When Ca2SnTiO6 (Pmm2) is calculated with r2SCAN (remark: without LO-TO splitting), the maximum zone-center phonon frequency (no LO-TO splitting) is 816 1/cm. When AlAuF4 (Cmmm) is calculated with PBEsol, the density is 5.846 g/cm^3, the average nearest-neighbor distance is 1.907 Å, the cell parameter a is 7.484 Å, the b lattice parameter is 8.141 Å, the c lattice constant is 2.797 Å and the mean bond length between the Au site and its 8 nearest neighbours is 2.620 Å. When O9Pb3SnTi2 (Cmmm) is calculated with mBJ, the theoretical band-gap energy is 3.0 eV. When B2 ruthenium monoaluminide (under biaxial strain of +2.4% in the (001) plane) is calculated with r2SCAN, the density of states within about 0.2 eV of the Fermi energy is 0.765 states/eV per atom, the avg. Fermi velocity v_F is 5.680 10⁵ m/s, the ΔE vs. the undeformed cell is 15.97 meV/atom and the half-trace of the in-plane stress tensor (compression negative) is 8.099 GPa. When Al3PAs2 (P3m1) is calculated with MACE-MPA-0 (machine-learned potential), the volume per atom is 22 A^3/atom. When Ni (nickel) (Fm-3m) is calculated with revPBE, the Θ_D (elastic) is 474.7 K. Experimentally, it has a Debye temperature of 375 K (fcc). When S4Se2Zr3 (P-1) (under biaxial strain of +1% in the (001) plane) is calculated with PBE+D3(BJ), the volume per atom is 23 A^3/atom. When FeGe2 (Fmmm) (+2% biaxial strain in the (110) plane, other dimensions held) is calculated with CHGNet 0.3.0 (machine-learned potential), the ΔE vs. the undeformed cell is 5.939 meV/atom and the half-trace of the in-plane stress tensor (compression negative) is 3.275 GPa. We ran r2SCAN on B2 YZn (Pm-3m) and found that its volume per atom is 23 A^3/atom. As measured, it has a volume of 22.56 Å³/atom (diffraction). We ran optB88-vdW on NbZn2 (Fd-3m) (remark: doubtful) and found that its density of states within about 0.2 eV of the Fermi energy is 0.367 states/eV per atom. When Mn6AlGaC2 (Fm-3m) (spins ferromagnetic) is calculated with r2SCAN, the net magnetic moment μ is 1.7 μB per atom. We ran PBE on Li4O4Sn (P-1) and found that its average electron effective mass is 0.51 m₀.